DFT results

compound & symmetry & system & theory & remark & top zone-centre optical mode [cm⁻¹] & experimental value \\
\hline
Ti$_5$MoRu$_4$ & P4/mmm & - & GGA-PBEsol & without LO-TO splitting & 368 & - \\
Cs$_2$TaBr$_6$ & P-3m1 & - & MACE-MPA-0 (machine-learned potential) & without LO-TO splitting & 195 & - \\
RbSrSb & P63/mmc & - & GGA-PBEsol & without LO-TO splitting & 119 & - \\
C$_8$H$_{16}$N$_2$O$_8$S$_2$ & P-1 & - & rVV10 & doubtful: the cell isn't fully relaxed; without LO-TO splitting & 3267 & - \\
Na$_2$FeC$_5$N$_6$H$_4$O$_3$ & Pnnm & (001)-plane biaxial strain: -1% & r²SCAN & without LO-TO splitting & 3798 & unstrained Na2FeC5N6H4O3 (Pnnm): highest zone-centre phonon = 3630 cm⁻¹ (FTIR) \\
Hf2SnGeO8 & Cmmm & - & MACE-MPA-0 (machine-learned potential) & without LO-TO splitting & 750 & - \\
SrWF6 & R-3m & - & MACE-MPA-0 (machine-learned potential) & without LO-TO splitting & 591 & - \\
Mg$_4$Au$_8$Al$_3$Si & Pm-3m & - & GGA-PBEsol & without LO-TO splitting & 290 & - \\